crystal	symmetry	case	functional	remark	net magnetization [μB/atom]	measured
hematite (Fe2O3)	-	at 10 GPa	vdW-DF-cx	doubtful: the result may owe much to the strain of another method's geometry	0.40	Fe2O3 (α (hematite), R-3c) at ambient pressure: saturation moment per atom = 0.002 μB (in a saturating field, along perpendicular to [111], weak ferromagnetic moment of canted antiferromagnet)
CrCo7	P4/mmm	-3% biaxial strain in the (001) plane	PBEsol	doubtful	0.88	-
HfV2Se6	C2/m	on the lattice of HfPt2Se6	r2SCAN+rVV10	-	0.26	-
Ni13CoIr2	P4/mmm	-	LDA	-	0.54	-
Ce2GeCl2	P-3m1	at 4 GPa	PBEsol+SOC	-	0.34	-
FePt3Ni12	P4/mmm	-	r2SCAN	-	0.82	-
MnCo3	P63/mmc	+2% biaxial strain in the (0001) plane	AM05	-	0.47	unstrained Co0.75Mn0.25 (alloy, Fm-3m): saturation moment per atom = 0.5 μB (magnetisation)
Heusler NbCo2Al	Fm-3m	-1.5% uniaxial strain along [001]	vdW-DF2	-	0.50	unstrained NbCo2Al (Fm-3m): saturation moment per atom = 0.338 μB (at 4.2 or 5 K)